DFT-HSE06 gives a C-on-N substitution (C_N) (4-fold site) in LaTaN₂O (space group Pmc2₁, orthorhombic) (1/16 substitution) (remark: doubtful) a theoretical largest spacing between adjacent energy levels near the Fermi level of 1.007 eV. In experiments on undoped LaTaN2O (C2/m), the band gap is 1.99 eV (powder, diffuse reflectance). HSE06@PBE predicts that SnSiO4 (space group Cc) has a theoretical bandgap of 4.87 eV. DFT-r2SCAN predicts that ThCr2Si2-type BaRh₂As₂(101) surface (11.5 Å thick film) has a mean distance to the closest neighbouring atom of 2.580 Å, a distance between the top and bottom atomic planes of the slab of 10.58 Å and a shortest interatomic distance d_min of 2.349 Å. DFT-HSE06 predicts that a neutral Pd-site vacancy (V_Pd) (13-fold site) in Pd₂Sn (space group P6̄2m, hexagonal) (periodic cell with 27 atoms) has an average DOS within approximately ±0.4 eV of the Fermi level of 0.243 states/eV per atom. DFT-PBEsol gives europium orthovanadate(001) surface (space group I4₁/a, tetragonal) (11.3 Å thick film) a magnetic moment per atom of 1.00 μ_B/atom. DFT-r2SCAN gives a neutral interstitial H atom (Hᵢ) in ordered In₀.₁₂₅Ga₀.₆₂₅Al₀.₂₅P (space group Pm, monoclinic) (periodic cell with 32 atoms) a largest displacement magnitude among host-lattice atoms of 0.696 Å. r2SCAN+SOC predicts that ZrGa₂Al₃ (space group C2/c, monoclinic) has a formation energy from the elements of -0.29 eV atom⁻¹. DFT-r2SCAN predicts that MgLaY(100) surface (space group I4mm, tetragonal) (3.7 Å thick film) has a vacuum work function of 3.02 eV. DFT-r2SCAN gives a Bi-on-Pt substitution (Bi_Pt) in Pt₂Al₃ (space group P3̄m1, trigonal) (1/12 substitution) an average DOS within approximately ±0.4 eV of the Fermi level of 0.224 states/eV per atom. DFT-PBEsol gives MnFe₂Ni₃(101) surface (space group P4/mmm, tetragonal) (4.8 Å thick film) a theoretical bandgap of 0.00 eV. DFT-PBEsol gives ordered Sr₀.₅Ca₀.₅RhGe (space group P4mm, tetragonal) an average DOS within approximately ±0.4 eV of the Fermi level of 0.572 states/eV per atom. PET-OMAD-S (machine-learned potential) gives a neutral Ag-on-Rh antisite defect (Ag_Rh) in Ca₂RhAgN (space group P4/mmm, tetragonal) (30-atom supercell, elemental reference states) a defect formation energy of 1.65 eV. Stillinger-Weber (force field) gives ordered Zn₀.₁Cd₀.₁Hg₀.₈S₀.₄Se₀.₆ (space group C222, orthorhombic) an aggregate shear-wave velocity V_S of 1.709 km/s and a θ_D^el of 191.9 K. DFT (LDA) predicts that Nb₈Rh(110) surface (space group I4/mmm, tetragonal) (6.8 Å thick film) has a theoretical bandgap of 0.00 eV. DFT-PBEsol gives the (10-10) surface of Pt3B2 (space group R-3c) (3.4 Å film) an average DOS within approximately ±0.2 eV of the Fermi level of 0.322 states/eV per atom. BEEF-vdW gives CeAgSi₂(001) surface (space group Cmcm, orthorhombic) (4.1 Å thick film) an average DOS within approximately ±0.2 eV of the Fermi level of 2.374 states/eV per atom and a largest atomic spin magnetic moment of 0.020 μ_B. BEEF-vdW predicts that a neutral Ru-on-Pt antisite defect (Ru_Pt) (next to 8 Pt and 4 Ru) in Ru₄Pt₃ (space group I4/mmm, tetragonal) (35-site supercell, μ_Ru at the Ru-rich limit) (remark: doubtful: it includes the strain energy of another functional's geometry) has a defect formation energy of 0.28 eV. PBEsol+SOC gives an I-on-Te substitution (I_Te) (3-fold site) in RuFeTe₄ (space group P2/m, monoclinic) (1/16 substitution) a total spin magnetic moment of the cell of 0.999 μ_B, a largest atomic spin magnetic moment of 0.280 μ_B and a largest single-atom μ_orb (magnitude) of 0.026 μ_B. DFT-PBEsol gives a neutral O vacancy (site 1 of 9) in Al2O3 (space group Pm) (30-atom cell, Al-rich) a defect formation energy of 1.40 eV. DFT-HSE06 gives CsRbAu2O2 (space group Immm) a G_VRH of 10.27 GPa, a Young's modulus (Voigt–Reuss–Hill average) of 27.15 GPa, an E_mix (ref. RbAuO and CsAuO, both I4/mmm) of 5.445 meV/atom, a Voigt-Reuss-Hill Poisson ratio ν_VRH of 0.322, a polycrystalline P-wave velocity of 2.401 km/s and an aggregate shear-wave velocity V_S of 1.229 km/s. DFT-HSE06 predicts that Ru₄FeIr₄(110) surface (space group I4/mmm, tetragonal) (11.3 Å thick film) has a theoretical bandgap of 0.00 eV. DFT-HSE06 gives Pd₈CuIn₂ (space group C2/m, monoclinic) an average DOS within approximately ±0.4 eV of the Fermi level of 0.321 states/eV per atom. DFT-r2SCAN predicts that ScIn₅Sb₂Te₄ (space group P1, triclinic) has a formation energy from the elements of -0.45 eV atom⁻¹. BEEF-vdW gives Hf₃Pb (space group Pm3̄m, cubic) an atomic volume of 22.5 Å³/atom. rev-vdW-DF2 predicts that a Sb-on-Se substitution (Sb_Se) (site 1 of 3) in ordered NbWS₂.₅Se₁.₅ (space group Pm, monoclinic) (1/6 substitution) (remark: doubtful: it includes the strain energy of another functional's geometry) has a ΔE_sub of 1.96 eV. DFT-r2SCAN gives zinc metasilicate ilmenite(112̄0) surface (9.5 Å thick film) an EA of 3.83 eV. optPBE-vdW gives La8GeTe4S3 (space group R-3m) an average DOS within approximately ±0.4 eV of the Fermi level of 0.525 states/eV per atom. DFT-r2SCAN gives a neutral Mg-on-Sc antisite defect (Mg_Sc) (site 1 of 2) in MgSc₂MoO₆ (space group R3, rhombohedral) (40-atom supercell, elemental reference states) a defect formation energy of 2.01 eV. BLYP gives a Ti-on-Al substitution (Ti_Al) in Sr₃Al₂P₄ (space group C2/c, monoclinic) (Ti doping level: 25%) a total spin magnetic moment of the cell of 0.999 μ_B and a largest atomic spin magnetic moment of 0.549 μ_B. DFT-r2SCAN gives a W-on-Mo substitution (W_Mo) in β-molybdenum diboride (space group R3̄m, rhombohedral) (1/8 substitution) an a of 3.014 Å, a lattice parameter c of 20.87 Å, a mean dopant-site bond length (CN = 10) of 2.337 Å and an atomic volume change ΔΩ/Ω_0 of 0.010 %. OFR2 predicts that Pt₂AuSn₆ (space group P3̄1m, trigonal) (remark: doubtful: it includes the strain energy of another functional's geometry) has a formation energy from the elements of -0.28 eV atom⁻¹. r2SCAN+D3(BJ)-ATM+SOC gives Mg₂ScWO₆ (space group R3, rhombohedral) an average DOS within approximately ±0.4 eV of the Fermi level of 0.480 states/eV per atom.